First-principles data

We ran HSE06@PBE on In3AlP4 (Amm2) (+2% uniaxial strain along [010], other dimensions held) and found that its calculated lowest direct bandgap is 1.448 eV. In the lab, In3AlP4 (alloy, P63mc) shows a band gap of 2.05 eV (nanostructure, 300 K, cathodoluminescence).

When InGaAl2N4 (P3m1) (-2% biaxial strain in the (0001) plane) is calculated with r2SCAN, the calculated lowest direct bandgap is 1.422 eV.

We ran GW (G₀W₀@PBE) on Pb2AlTaO6 (P4/mmm) and found that its calculated lowest direct bandgap is 2.848 eV.

We ran GW (G₀W₀@PBE) on trigonal AlBN2 (P3m1) (under 4 GPa) and found that its calculated lowest direct bandgap is 6.791 eV.

We ran mBJ on orthorhombic ordered Ge0.5Sn0.5S (Pma2) and found that its calculated lowest direct bandgap is 1.010 eV.

We ran r2SCAN on trigonal Zr3S4Se2 (P-3m1) and found that its calculated lowest direct bandgap is 1.277 eV.

We ran HSE06@PBE on monoclinic hafnium tin sulfide HfSn3S8 (P2/m) (-0.5% (001) biaxial strain) and found that its calculated lowest direct bandgap is 1.645 eV.

When trigonal PbSi5C6 (P31m) is calculated with GW (G₀W₀@PBE), the calculated lowest direct bandgap is 3.183 eV.

We ran LDA on monoclinic Sn4SSeTe2 (Pm) (-0.8% (001) biaxial strain) (remark: doubtful: the gap is so narrow that the bands may be crossed or inverted) and found that its calculated lowest direct bandgap is 0.323 eV.

When rhombohedral calcium aluminum zirconium oxide CaAl2ZrO6 (R32) (under 1.5 GPa) is calculated with PBEsol, the calculated lowest direct bandgap is 3.737 eV.

When orthorhombic LaTiNO2 (Pmma) (using the LaZrNO2 cell parameters) is calculated with PBEsol, the calculated lowest direct bandgap is 1.045 eV.

We ran GW (G₀W₀@PBEsol) on tetragonal hafnium zirconium titanium sulfide Hf2ZrTiS8 (P-42m) and found that its calculated lowest direct bandgap is 1.226 eV.